Simulation summary

crystal  symmetry  case  experimental value  method  remark  result
Ge3Sn2C3  P3m1  -  -  r²SCAN  -  D(E) averaged from about 0.2 eV below to about 0.2 eV above E_F 0.287 states/eV per atom
B2 IrAl  -  -  -  LDA (VWN)  -  D(E) averaged from about 0.2 eV below to about 0.2 eV above E_F 0.259 states/eV per atom
MnTe  P63/mmc  at 2 GPa  -  DFT-LDA  doubtful  D(E) averaged from about 0.2 eV below to about 0.2 eV above E_F 0.344 states/eV per atom
Sc2Ni2N3Cl3  P-6m2  -  -  DFT-LDA  doubtful  D(E) averaged from about 0.2 eV below to about 0.2 eV above E_F 0.365 states/eV per atom; spin polarization near the Fermi level 8.24 %
RhPtCu6  P-6m2  -  -  GGA-PBEsol  -  D(E) averaged from about 0.2 eV below to about 0.2 eV above E_F 0.591 states/eV per atom
ZrW2MoN4  P2/m  +0.8% uniaxial strain along [100]  -  GGA-PBE  doubtful: the k-mesh, or the interpolation on it, may be too coarse  D(E) averaged from about 0.2 eV below to about 0.2 eV above E_F 0.419 states/eV per atom
TiCuAl4  Amm2  (001)-plane biaxial strain: +1%, cell clamped out of plane  -  DFT-LDA  -  D(E) averaged from about 0.2 eV below to about 0.2 eV above E_F 0.341 states/eV per atom
Zr2Ge2SeS  P4mm  -  -  rSCAN  doubtful  D(E) averaged from about 0.2 eV below to about 0.2 eV above E_F 0.124 states/eV per atom
NbReS4  P-6m2  -  -  DFT-LDA  -  D(E) averaged from about 0.2 eV below to about 0.2 eV above E_F 0.772 states/eV per atom; maximum atom-resolved spin moment 0.000 μB
PdPt3Si4  Amm2  under uniaxial strain of +2% in the [010] direction  -  r²SCAN  -  D(E) averaged from about 0.2 eV below to about 0.2 eV above E_F 0.125 states/eV per atom
Hf4ZrN5  R-3m  +1% (010) biaxial strain  -  GGA-PBEsol  -  D(E) averaged from about 0.2 eV below to about 0.2 eV above E_F 0.310 states/eV per atom; strain energy per atom 3.887 meV/atom; average in-plane normal stress (+ tensile, − compressive) 5.331 GPa
PtCu  P3m1  +2.25% (0001) biaxial strain  -  WC  -  D(E) averaged from about 0.2 eV below to about 0.2 eV above E_F 0.622 states/eV per atom
WNbCN  P4/mmm  at the lattice parameters of TiNbCN  -  GGA-PBE  -  D(E) averaged from about 0.2 eV below to about 0.2 eV above E_F 0.534 states/eV per atom
Y2Re4SiGeC2  Amm2  (001)-plane biaxial strain: +1.6%, cell clamped out of plane  -  GGA-PBEsol  -  D(E) averaged from about 0.2 eV below to about 0.2 eV above E_F 0.498 states/eV per atom; strain energy per atom 11.18 meV/atom; average in-plane normal stress (+ tensile, − compressive) 7.020 GPa
W2MoCrN4  P-3m1  +1.5% [11-20] uniaxial strain, lateral dimensions fixed  -  DFT-LDA  doubtful  D(E) averaged from about 0.2 eV below to about 0.2 eV above E_F 0.455 states/eV per atom; strain energy per atom 4.681 meV/atom; uniaxial normal stress (compression negative) 10.16 GPa
GeSSe  P-3m1  -  -  DFT-LDA  -  D(E) averaged from about 0.2 eV below to about 0.2 eV above E_F 0.216 states/eV per atom
ZrVWC2  R3m  (0001)-plane biaxial strain: +2.4%, cell clamped out of plane  -  GGA-PBEsol  -  D(E) averaged from about 0.2 eV below to about 0.2 eV above E_F 0.330 states/eV per atom; strain energy per atom 21.00 meV/atom; average in-plane normal stress (+ tensile, − compressive) 11.34 GPa
PtAgCu2  P2  at the lattice parameters of NiAgCu2  -  GGA-PBEsol  -  D(E) averaged from about 0.2 eV below to about 0.2 eV above E_F 0.349 states/eV per atom
AgTe3  Im-3m  -  -  DFT-LDA  doubtful  D(E) averaged from about 0.2 eV below to about 0.2 eV above E_F 0.383 states/eV per atom; mean Fermi speed 8.461 10⁵ m/s
FeTaSe4  P-6m2  -  -  rev-vdW-DF2  -  D(E) averaged from about 0.2 eV below to about 0.2 eV above E_F 0.709 states/eV per atom; spin polarization near the Fermi level -15.68 %; maximum atom-resolved spin moment 1.624 μB
Sn2Si3CGe4  R3m  +3% (0001) biaxial strain  -  GGA-PBEsol  -  D(E) averaged from about 0.2 eV below to about 0.2 eV above E_F 0.092 states/eV per atom; strain energy per atom 19.14 meV/atom; average in-plane normal stress (+ tensile, − compressive) 4.492 GPa
NaCl-type MoN  -  -  -  GGA-PBE  -  D(E) averaged from about 0.2 eV below to about 0.2 eV above E_F 0.861 states/eV per atom; mean Fermi speed 5.909 10⁵ m/s
InAlPSb  P3m1  -3% (11-20) biaxial strain  -  PW91  -  D(E) averaged from about 0.2 eV below to about 0.2 eV above E_F 0.090 states/eV per atom
NiAs-type SnCu  -  under uniaxial strain of +0.5% in the [0001] direction  -  PBEsol+D3(BJ)  -  D(E) averaged from about 0.2 eV below to about 0.2 eV above E_F 0.321 states/eV per atom; mean Fermi speed 11.16 10⁵ m/s
InGa2N2As  P3m1  -3% (11-20) biaxial strain  -  GGA-PBEsol  -  D(E) averaged from about 0.2 eV below to about 0.2 eV above E_F 0.107 states/eV per atom; strain energy per atom 19.86 meV/atom; average in-plane normal stress (+ tensile, − compressive) -6.599 GPa
SrAl4  I4/mmm  +3% (110) biaxial strain  -  PW91  -  D(E) averaged from about 0.2 eV below to about 0.2 eV above E_F 0.292 states/eV per atom; strain energy per atom 14.06 meV/atom; average in-plane normal stress (+ tensile, − compressive) 3.121 GPa
ZrSe  P63/mmc  at the lattice parameters of ZrTe  -  LAK  -  D(E) averaged from about 0.2 eV below to about 0.2 eV above E_F 0.528 states/eV per atom
Y3TiO6  P-62m  +2.25% (0001) biaxial strain  -  r²SCAN  -  D(E) averaged from about 0.2 eV below to about 0.2 eV above E_F 0.370 states/eV per atom; spin polarization near the Fermi level 75.84 %; maximum atom-resolved spin moment 0.651 μB; average in-plane normal stress (+ tensile, − compressive) 3.314 GPa
WNbS4  P-6m2  -  -  DFT-LDA  -  D(E) averaged from about 0.2 eV below to about 0.2 eV above E_F 0.429 states/eV per atom
cubic perovskite SrRuO3  -  -  SrRuO3 (Pnma): ordered moment 1.4 μB (for Ru, at a low temperature, by neutron diffraction, on a powder)  r²SCAN  -  D(E) averaged from about 0.2 eV below to about 0.2 eV above E_F 0.227 states/eV per atom; spin polarization near the Fermi level -64.45 %; maximum atom-resolved spin moment 1.459 μB
MnCoB4  Pmm2  +1.2% biaxial strain in the (001) plane  -  GGA-PBE  -  D(E) averaged from about 0.2 eV below to about 0.2 eV above E_F 0.265 states/eV per atom
NiZnSn2  P-3m1  at 7.5 GPa  -  GGA-PBEsol  -  D(E) averaged from about 0.2 eV below to about 0.2 eV above E_F 0.347 states/eV per atom; mean Fermi speed 9.527 10⁵ m/s